Computed values

LDA gives antifluorite dirubidium oxide in Fm-3m a volume of 23 Å³/atom. Experimentally, it has a volume of 25.52 Å³/atom (diffraction).
LDA gives NdIr2 in Fd-3m an energy of formation of -0.7 eV/atom. Measurements on NdIr2 (Fd-3m) find a formation enthalpy of -202.8 kJ/mol (powder, direct synthesis calorimetry).
BLYP predicts that 2H-stannic sulfide in P-3m1 (remark: it relaxed far from the starting structure; the highest polar mode's) has a TO phonon at Γ of 317 cm⁻¹.
B3LYP gives GaV4S8 in F-43m a calculated least direct gap of 1.71 eV. As measured, GaV4S8 (F-43m) has a band gap of 0.26 eV (cubic lacunar spinel, single crystal, 300 K, infrared reflectivity).
revPBE+D3 predicts that SrIn2As2 in P63/mmc has an energy of formation of -0.6 eV/atom.
r²SCAN0 predicts that TbB4 (terbium tetraboride) in P4/mbm has an isotropic shear modulus of 158 GPa, an isotropic Young's modulus of 371 GPa, an isotropic Poisson's ratio of 0.177, an elastic constant C11 of 488 GPa, an elastic constant C12 of 73.4 GPa and an elastic constant C13 of 32.0 GPa.
MS2 predicts that NaYbS2 in R-3m (remark: in its own antiferromagnetic order) has a net moment of 0.0 μB/atom. When it is measured, the saturation moment per atom is 0.4 μB (in a saturating field, in the basal plane, high-field magnetization).
HSE06+D3 predicts that erbium ferrite orthoferrite (remark: 4f moments left out) has a spin moment of Fe of 3.96 μB. Experiment gives it an ordered moment of 4.6 μB (orthorhombic perovskite, for Fe, neutron diffraction).
r2SCAN gives alpha-lithium iodate (on the r2SCAN+rVV10 structure) (remark: of the electrons alone, at long wavelengths) a refractive index of 1.89 and a birefringence of 0.130. Experimentally, LiIO3 (P63) has a refractive index of 1.86 (single crystal) and a size of the birefringence of 0.15 (α, single crystal, approximate, no - ne).
vdW-DF-cx gives FeAl2O4 in Fd-3m an energy of formation of -2.5 eV/atom. Experiment gives it a formation enthalpy of -1951 kJ/mol (298.15 K, assessed experimental thermochemistry).
r²SCANh predicts that ReCl3 (trirhenium nonachloride) in R-3m has an energy of formation of -0.9 eV/atom. Experimentally, it has a formation enthalpy of -264 kJ/mol (298 K).
HSE06 predicts that Sr2CuO2Cl2 (SCOC) in I4/mmm (on the r2SCAN+rVV10 structure) (remark: on the structure from r²SCAN+rVV10, of the electrons alone, at long wavelengths) has a refractive index of 1.94 and a birefringence of 0.135.
r2SCAN predicts that Zn2SiO4 in R-3 has a lattice constant a of 13.939 Å and a lattice constant c of 9.285 Å. Experiment gives Zn2SiO4 (R-3) a = 13.94, c = 9.309 Å (willemite, phenacite type).
revTPSS predicts that PtCu3 in Pm-3m has a lattice constant a of 3.662 Å. Experiment gives it a = 3.682 Å (ordered Cu3Au type).
optB88-vdW predicts that Na2In2GeSe6 in Cc has a calculated band gap of 1.2 eV. When it is measured, the band gap is 2.47 eV (powder, UV-vis-NIR diffuse reflectance).
r²SCAN0 gives K2EuGeSe5 in P21/c a volume of 29 Å³/atom. In experiments on it, the volume is 29.22 Å³/atom (167 K, diffraction).